{"formula": "Cu5GePd6", "sg": "Immm", "case": "neutral palladium on the copper site (next to 6 Cu and 8 Pd), supercell size: 24 atoms, reference: pure elements", "xc": "DFT (PBEsol)", "ΔEf [eV]": 0.40}
{"formula": "SeSn4Te3", "sg": "Cmmm", "case": "neutral missing selenium atom, supercell size: 32 atoms, reference: pure elements", "xc": "DFT (PBEsol)", "ΔEf [eV]": 2.29}
{"formula": "Ga3Al2PAs4", "sg": "Cm", "case": "(010) surface, 4.0 Å film", "xc": "hybrid DFT (HSE06)", "computed bandgap energy [eV]": 2.49}
{"formula": "Pb2SeTe(1 0 0) surface", "sg": "Pmmn", "case": "d_slab = 17.7 Å", "xc": "DFT (PBEsol)", "computed bandgap energy [eV]": 0.48, "measured": "bulk PbSe0.5Te0.5 (alloy, Fm-3m): band gap = 0.3 eV (300 K, optical gap)"}
{"formula": "CoNi5Pd", "sg": "R3m", "xc": "EAM (force field)", "bulk elastic modulus [GPa]": 169}
{"formula": "AgCaSr(1 1 0) surface", "sg": "C2/m", "case": "d_slab = 8.1 Å", "xc": "HISS", "near-Fermi-level density of states (DOS, window half-width ≈ 0.2 eV) [states/eV per atom]": 0.622}
{"formula": "In2SnSrZn", "sg": "I4mm", "xc": "DFT (PBEsol)", "V/N [Å3/atom]": 25.9}
{"formula": "CrO6OsTl(11-20) surface", "sg": "P312", "case": "d_slab = 10.2 Å", "xc": "DFT (PBEsol)", "magnetic moment [μB per atom]": 0.22}
{"formula": "Ba2O6SnZr", "sg": "Fm-3m", "case": "lead substitutional on tin, 1 out of 4", "xc": "hybrid DFT (HSE06)", "computed largest energy gap near the Fermi level [eV]": 4.258, "computed gap between the highest occupied and lowest unoccupied levels [eV]": 4.258, "measured": "undoped BaZr0.5Sn0.5O3 (alloy, Pm-3m): band gap = 4.2 eV (UV-vis diffuse reflectance at room temperature)"}
{"formula": "CuNiS4", "sg": "C2/c", "xc": "hybrid DFT (HSE06)", "near-Fermi-level density of states (DOS, window half-width ≈ 0.4 eV) [states/eV per atom]": 0.341}
{"formula": "MgRhY2", "sg": "P4/mmm", "case": "copper substitutional on magnesium, 1 out of 8", "xc": "DFT (r2SCAN)", "substitution energy E_sub [eV]": 0.24}
{"formula": "InSSb", "sg": "C2/m", "case": "2D form, 1 monolayer", "xc": "HSE06+D3", "IP [eV]": 5.79}
{"formula": "beta-sodium gallate(0 1 0) surface", "case": "d_slab = 10.8 Å", "xc": "r2SCAN+rVV10", "IP [eV]": 6.03}
{"formula": "Fe2Pt3(0 1 0) surface", "sg": "Fdd2", "case": "d_slab = 12.9 Å", "xc": "hybrid DFT (HSE06)", "remark": "doubtful: the cells may be in different spin or electronic states, so their differences needn't come from the stated change", "electron work function [eV]": 4.44}
{"formula": "H2O6P2Zr", "case": "2D form", "xc": "DFT (LDA)", "computed largest energy gap near the Fermi level [eV]": 4.112, "computed gap between the highest occupied and lowest unoccupied levels [eV]": 4.112}
{"formula": "Ga2In2STe5(0 1 0) surface", "sg": "Cm", "case": "d_slab = 4.2 Å", "xc": "HISS", "IP [eV]": 6.36}